Computed values

Calculations on PtNi4 (space group C2/m) (no spin) with GGA-PBEsol yield a lattice constant a of 8.339 Å, a lattice constant b of 2.596 Å, a lattice constant c of 6.143 Å, a density of 12.55 g/cm³ and a mean distance to the nearest neighbour of 2.449 Å.
With GGA-PBE, we obtain for MgCdZn₂S₄ (magnesium cadmium zinc sulfide) (space group P3m1) (-3% uniaxial strain along [0001]) a lattice constant a of 4.008 Å, a lattice constant c of 12.67 Å, a density of 3.727 g/cm³, a mean distance to the nearest neighbour of 2.385 Å, a shortest distance from Mg to its first shell of neighbours of 2.435 Å and a longest distance from Mg to its first shell of neighbours of 2.437 Å.
Calculations on Sc₃InN₄ (scandium indium nitride) (space group R3̄m) (at 10 GPa) with GGA-PBEsol yield a lattice constant a of 3.161 Å, a lattice constant c of 30.62 Å, a density of 5.748 g/cm³, a mean distance to the nearest neighbour of 2.213 Å, a shortest distance from Sc to its first shell of neighbours of 2.194 Å and a longest distance from Sc to its first shell of neighbours of 2.223 Å.
With GGA-PBE, we obtain for Na2ZnSi2O6 (space group Fdd2) (+2.25% uniaxial strain along [010]) a lattice constant a of 7.187 Å, a lattice constant b of 22.14 Å, a lattice constant c of 7.466 Å, a density of 2.946 g/cm³, a mean distance to the nearest neighbour of 1.788 Å and a shortest distance from Zn to its first shell of neighbours of 1.964 Å. Experiment gives Na2ZnSi2O6 (Fdd2) a = 7.12, b = 21.503, c = 7.4 Å (diffraction, on the paper's own axes). Experiment gives unstrained Na2ZnSi2O6 (zinc chkalovite, Fdd2) a density of 3.1 g/cm³.
With GGA-PBEsol, we obtain for GeO₈Si₂Sn (space group Cmm2) (-0.8% biaxial strain in the (100) plane) a lattice constant a of 6.159 Å, a lattice constant b of 6.225 Å, a lattice constant c of 5.728 Å, a density of 5.679 g/cm³, a mean distance to the nearest neighbour of 1.812 Å and a shortest distance from Sn to its first shell of neighbours of 2.007 Å.
With GGA-PBEsol, we obtain for Cr₂VTe₄ (chromium vanadium telluride) (space group C2/m) (-3% biaxial strain in the (001) plane) a lattice constant a of 13.10 Å, a lattice constant b of 3.779 Å, a lattice constant c of 6.909 Å, a density of 7.390 g/cm³, a mean distance to the nearest neighbour of 2.650 Å and a shortest distance from Cr to its first shell of neighbours of 2.642 Å.
With PBE+D3(BJ), we obtain for MoS₃Se₅W₃ (space group P3m1) (-3% uniaxial strain along [11-20]) a lattice constant a of 3.220 Å, a lattice constant c of 25.18 Å, a density of 8.518 g/cm³, a mean distance to the nearest neighbour of 2.457 Å, a shortest distance from Se to its first shell of neighbours of 2.512 Å and a longest distance from Se to its first shell of neighbours of 2.543 Å.
Calculations on N₁₁Si₆Y₃ (space group P4bm) with GGA-PBE yield a lattice constant a of 9.960 Å, a lattice constant c of 4.888 Å, a density of 4.036 g/cm³, a mean distance to the nearest neighbour of 1.822 Å, a shortest distance from N to its first shell of neighbours of 1.686 Å and a longest distance from N to its first shell of neighbours of 1.766 Å.
Calculations on GeO₄Pb₃ (space group Cm) (at 3 GPa) with rev-vdW-DF2 yield a lattice constant a of 4.957 Å, a lattice constant b of 4.860 Å, a lattice constant c of 11.08 Å, a density of 9.435 g/cm³, a mean distance to the nearest neighbour of 2.124 Å and a mean distance from the Pb site to its first shell of neighbours of 2.453 Å.
With GGA-PBE, we obtain for face-centered cubic palladium a lattice constant a of 3.941 Å, a density of 11.54 g/cm³ and a mean distance to the nearest neighbour of 2.787 Å. As measured, it has a = 3.89 Å (cubic) and a density of 12 g/cm³ (cubic, 293 K).
Calculations on CaCoNiAs₂ (calcium cobalt nickel arsenide) (space group I4̄m2) (+1% biaxial strain in the (110) plane) with GGA-PBEsol yield a lattice constant a of 3.984 Å, a lattice constant c of 10.12 Å, a density of 6.363 g/cm³, a mean distance to the nearest neighbour of 2.475 Å, a shortest distance from Ni to its first shell of neighbours of 2.322 Å and a longest distance from Ni to its first shell of neighbours of 2.322 Å.
Calculations on BaSr2Sn3O6 (space group C2) (-1.2% biaxial strain in the (001) plane) with r²SCAN yield a lattice constant a of 9.788 Å, a lattice constant b of 5.783 Å, a lattice constant c of 7.378 Å, a density of 6.083 g/cm³, a mean distance to the nearest neighbour of 2.187 Å and a shortest distance from O to its first shell of neighbours of 2.040 Å.
Calculations on Eu2NdCo3Ga (space group Cmcm) with PBE+U yield a lattice constant a of 4.245 Å, a lattice constant b of 11.08 Å and a lattice constant c of 12.94 Å.
Calculations on Cu₂IN (space group I4̄m2) (at 8 GPa) with DFT-LDA yield a lattice constant a of 3.474 Å, a lattice constant c of 11.55 Å, a density of 6.386 g/cm³, a mean distance to the nearest neighbour of 1.959 Å, a shortest distance from I to its first shell of neighbours of 2.494 Å and a longest distance from I to its first shell of neighbours of 2.494 Å.
Calculations on RbCuAlN₂ (rubidium copper aluminum nitride) (space group P4̄m2) (+1.5% biaxial strain in the (001) plane) with GGA-PBEsol yield a lattice constant a of 3.696 Å, a lattice constant c of 6.178 Å, a density of 4.014 g/cm³, a mean distance to the nearest neighbour of 2.181 Å, a shortest distance from Cu to its first shell of neighbours of 1.963 Å and a longest distance from Cu to its first shell of neighbours of 1.963 Å.
With GGA-PBEsol, we obtain for CuAu-I-type platinum manganese (+2% biaxial strain in the (001) plane) (remark: doubtful: the run may have ended in a false, metastable or unconverged electronic or spin state) a lattice constant a of 2.798 Å, a lattice constant c of 3.612 Å, a density of 14.68 g/cm³, a mean distance to the nearest neighbour of 2.679 Å, a shortest distance from Mn to its first shell of neighbours of 2.679 Å and a longest distance from Mn to its first shell of neighbours of 2.798 Å. When unstrained MnPt (β', CuAu I type (L1_0), P4/mmm) is measured, a = 2.83 Å (primitive tetragonal cell).